First-principles data

monoclinic AlGa2InP2As2 (Pm); rev-vdW-DF2; mean atomic volume 23.5 Å3/atom
alpha-TiCl3; rev-vdW-DF2; mean atomic volume 22.3 Å3/atom [experiment: volume = 24.04 Å³/atom (diffraction)]
ZrTiN2 (P-6m2); PET-MAD-S 1.6 (machine-learned potential); mean atomic volume 10.8 Å3/atom
monoclinic Bi2Na2S3Te (Cm); DFT (PBE); mean atomic volume 26.7 Å3/atom
Mg3PAs (Cmme); DFT (PBE); mean atomic volume 23.3 Å3/atom
tetragonal MgCaF4 (P4/mmm); DFT (LDA); mean atomic volume 11.2 Å3/atom
15R-ZnS (R3m); PET-OMAD-S (machine-learned potential); mean atomic volume 19.2 Å3/atom [experiment: volume = 19.85 Å³/atom (15-layer polytype, diffraction)]
monoclinic Lu2Y2SO5 (C2); DFT (PBE); mean atomic volume 16.1 Å3/atom
rhombohedral Al3Ga2P3As2 (R3m); PET-MAD-S 1.6 (machine-learned potential); mean atomic volume 21.4 Å3/atom
monoclinic InAl3GaSb5 (Cm); DFT (PBEsol); mean atomic volume 30.2 Å3/atom
MgCd2S3 (Imm2); PET-OMAD-S (machine-learned potential); mean atomic volume 24.0 Å3/atom
monoclinic Sb2OTe2 (C2/m); PBE+D3(BJ); mean atomic volume 26.3 Å3/atom
Si2GeC (P-4m2); DFT (LDA); mean atomic volume 14.6 Å3/atom
AgIn (Pm); DFT (PBEsol); mean atomic volume 20.0 Å3/atom
MgBi2TiO6 (R-3); SevenNet-0 (machine-learned potential); mean atomic volume 12.8 Å3/atom
tetragonal Zn2SeS (P-4m2); DFT (PBEsol); mean atomic volume 20.8 Å3/atom
trigonal GeSi3 (P3m1); DFT (LDA); mean atomic volume 20.3 Å3/atom
BaSrHf2O6 (I-42m); MACE-MPA-0+D3(BJ) (machine-learned potential); mean atomic volume 14.2 Å3/atom
monoclinic Bi2TlCsO4 (C2); DFT (LDA) (remark: doubtful: it relaxed to a cell whose proportions differ from the given one's by over 8%); mean atomic volume 22.0 Å3/atom
trigonal Al2GaPSb2 (P3m1); PET-OMat-S+D3(BJ) (machine-learned potential); mean atomic volume 25.8 Å3/atom
tetragonal InTlTe2; DFT (PBE); mean atomic volume 34.7 Å3/atom [experiment: volume = 32.38 Å³/atom (diffraction)]
triclinic B3C6PN2 (P1); DFT (PBEsol); mean atomic volume 6.6 Å3/atom
cubic CdCr6Ge (Pm-3); DFT (PBEsol); mean atomic volume 12.4 Å3/atom
tetragonal Cu2Co (I4/mmm); DFT (PBEsol); mean atomic volume 11.0 Å3/atom